[DFT-PBEsol] Pb2GaVO6 (P4/mmm): unit cell dimension a = 3.861 Å, lattice parameter c = 7.787 Å, density = 9.028 g/cm³, mean NN distance = 2.044 Å, average distance between V and its 6 nearest neighbours = 1.897 Å
[DFT-PBEsol] trigonal Si3Ge2Sn (P3m1, #156), As_Ge (site 1 of 2), 25% As-doped: unit cell dimension a = 4.073 Å, lattice parameter c = 9.744 Å, mean dopant-site bond length (CN = 4) = 2.458 Å, relative change in volume per atom = 0.912 %
[DFT (LDA)] Hf3Zr5N8 (P-6m2), Ti substituting for Hf (site 2 of 2), 11.1% Ti: unit cell dimension a = 3.121 Å, lattice parameter c = 21.53 Å, mean dopant-site bond length (CN = 6) = 2.207 Å, relative change in volume per atom = -0.653 %
[DFT-PBEsol] monoclinic Ti4Nb2C3N3 (Pm, #6): unit cell dimension a = 5.283 Å, b lattice parameter = 3.042 Å, lattice parameter c = 7.478 Å, β angle of the conventional unit cell = 90.08 °
[DFT-PBEsol] trigonal Al3PAs2 (P3m1, #156), +1.2% biaxial strain in the (0001) plane ({111} of the parent cubic lattice): unit cell dimension a = 4.015 Å, lattice parameter c = 9.648 Å
[DFT-PBEsol] rhombohedral ordered BiAl0.5Ga0.5O3 (R3, #146): unit cell dimension a = 5.439 Å, lattice parameter c = 13.44 Å, density = 8.838 g/cm³, mean NN distance = 1.997 Å, average distance between Bi and its 6 nearest neighbours = 2.398 Å
[DFT-r2SCAN] rutile VO2 (P42/mnm, #136), W_V, 1 of 8 replaced: unit cell dimension a = 4.583 Å, lattice parameter c = 2.882 Å, mean dopant-site bond length (CN = 6) = 1.921 Å, relative change in volume per atom = 3.366 %
[DFT-PBEsol] CaCu5-type YNi5, Fe_Ni (6-fold site), 6.67% Fe-doped: unit cell dimension a = 4.825 Å, lattice parameter c = 3.902 Å, mean dopant-site bond length (CN = 6) = 2.404 Å, relative change in volume per atom = 0.780 %
[DFT-PBE] orthorhombic ScPb2NbO6 (Amm2, #38): unit cell dimension a = 8.107 Å, b lattice parameter = 5.888 Å, lattice parameter c = 6.024 Å
[DFT-PBE] rhombohedral InBP2 (R3m, #160): unit cell dimension a = 3.682 Å, lattice parameter c = 18.91 Å, density = 4.210 g/cm³, mean NN distance = 2.136 Å, shortest nearest-neighbor distance = 1.943 Å
[DFT-PBE] TaS2, Sc_Ta in a sheet, +4% in-plane biaxial strain, 1 in 12 substituted: unit cell dimension a = 3.475 Å, thickness d from the bottommost to the topmost atom = 3.074 Å, mean dopant-site bond length (CN = 6) = 2.640 Å, ΔA_atom/A_atom = 0.000 %
[PBE+D3(BJ)] monoclinic MoReS4 (Cm, #8): unit cell dimension a = 12.15 Å, b lattice parameter = 3.119 Å, lattice parameter c = 5.461 Å, density = 6.661 g/cm³, mean NN distance = 2.386 Å, β angle of the conventional unit cell = 98.71 °
[DFT-PBEsol] C15 TaV2, W_Ta, 1 of 8 replaced: unit cell dimension a = 7.035 Å, mean dopant-site bond length (CN = 16) = 2.936 Å, relative change in volume per atom = -0.681 %
[DFT-PBEsol] Fe2AlB2 MAB phase: unit cell dimension a = 2.894 Å, b lattice parameter = 11.00 Å, lattice parameter c = 2.795 Å; vs expt.: a = 2.926, b = 11.025, c = 2.871 Å (orthorhombic AlFe2B2 type, 300 K, X-ray powder diffraction, on the paper's own axes)
[DFT-PBEsol] trigonal Hf3WAl2C2 (P3m1, #156), P_C (next to 3 Hf and 3 W), 1 of 8 replaced: unit cell dimension a = 3.219 Å, lattice parameter c = 14.04 Å, mean dopant-site bond length (CN = 6) = 2.384 Å, relative change in volume per atom = 2.864 %
[DFT-PBEsol] tetragonal Al3PSb2 (I-4m2, #119), Se_P, 1 of 5 replaced: unit cell dimension a = 4.243 Å, lattice parameter c = 17.57 Å, mean dopant-site bond length (CN = 4) = 2.612 Å, relative change in volume per atom = 1.109 %
[DFT (LDA)] GaAl3O6 (R3), Zr substituting for Al (site 3 of 3), 1 in 12: unit cell dimension a = 4.862 Å, lattice parameter c = 13.07 Å, mean dopant-site bond length (CN = 6) = 2.106 Å, relative change in volume per atom = 3.303 %
[DFT-PBE] tetragonal KO3 (I4/mcm, #140), Cs_K (site 2 of 2), 1 of 8 replaced: unit cell dimension a = 8.948 Å, lattice parameter c = 7.319 Å, mean dopant-site bond length (CN = 8) = 3.106 Å, relative change in volume per atom = 4.883 %
[DFT-r2SCAN] 3C-SiC (F-43m): unit cell dimension a = 4.355 Å; vs expt.: a = 4.358 Å (β)
[DFT (LDA)] hexagonal InB2N3 (P63/mcm, #193), Si_B, 1 of 12 replaced: unit cell dimension a = 4.870 Å, lattice parameter c = 6.960 Å, mean dopant-site bond length (CN = 3) = 1.652 Å, relative change in volume per atom = 0.767 %
[DFT-PBEsol] rhombohedral GeSb2Te4 (R-3m, #166), Cd_Sb, 1 of 8 replaced: unit cell dimension a = 4.195 Å, lattice parameter c = 39.49 Å, mean dopant-site bond length (CN = 6) = 2.993 Å, relative change in volume per atom = -0.644 %
[DFT-PBE] HfTe2, Bi substituting for Te in a sheet, 1 in 24: unit cell dimension a = 3.972 Å, thickness d from the bottommost to the topmost atom = 3.754 Å, mean dopant-site bond length (CN = 3) = 2.993 Å, ΔA_atom/A_atom = -0.527 %
[DFT-PBE] TiW7 (P2/m), V substituting for Ti, 1 in 4: unit cell dimension a = 2.759 Å, b lattice parameter = 4.484 Å, lattice parameter c = 10.39 Å, mean dopant-site bond length (CN = 8) = 2.729 Å, relative change in volume per atom = -0.453 %
[DFT-PBEsol] HgZnSeTe (P3m1): unit cell dimension a = 4.277 Å, lattice parameter c = 7.155 Å